crystal & symmetry & observed & theory & cell volume per atom [A^3/atom] \\
\hline
KCu$_{3}$Te$_{3}$ & #148 & - & HSE & 27.8 \\
HgC$_{4}$F$_{6}$ & #2 & volume 13.73 Å³/atom (110 K, diffraction) & HSE06+D3 & 15.0 \\
Ba$_{3}$SrNb$_{2}$O$_{9}$ & #176 & volume 16.36 Å³/atom (diffraction) & HSE & 16.5 \\
LiLa$_{4}$AlO$_{8}$ & #65 & - & HSE & 12.8 \\
Mg$_{2}$InSbO$_{6}$ & #146 & - & HSE & 11.2 \\
Hg3ZnSe4 & I-42m & - & r2SCAN+rVV10 & 27.2 \\
CrNiAs2 & P-3m1 & - & r²SCAN & 15.3 \\
podlesnoite (BaCa$_{2}$(CO$_{3}$)$_{2}$F$_{2}$) & - & volume 13.27 Å³/atom (diffraction) & HSE & 13.4 \\
Mn$_{3}$Pt$_{12}$Ga & #123 & - & r²SCAN & 14.9 \\
Fe$_{3}$Ge & #221 & Fe3Ge (P63/mmc): volume 12.21 Å³/atom (diffraction) & r²SCAN & 12.3 \\
D024 HfPd$_{3}$ & - & volume 15.57 Å³/atom (diffraction) & r²SCAN & 15.8 \\
Nb2S & P4/nmm & - & vdW-DF3-opt2 & 16.9 \\
Mn$_{6}$Si$_{2}$B & #189 & - & r²SCAN & 11.2 \\
hexagonal antiperovskite Ba3SbN & P63/mmc & - & rev-vdW-DF2 & 32.4 \\
Co$_{6}$H & #162 & - & r²SCAN & 9.4 \\
Sc$_{2}$TiPt$_{3}$ & #123 & - & r²SCAN & 17.1 \\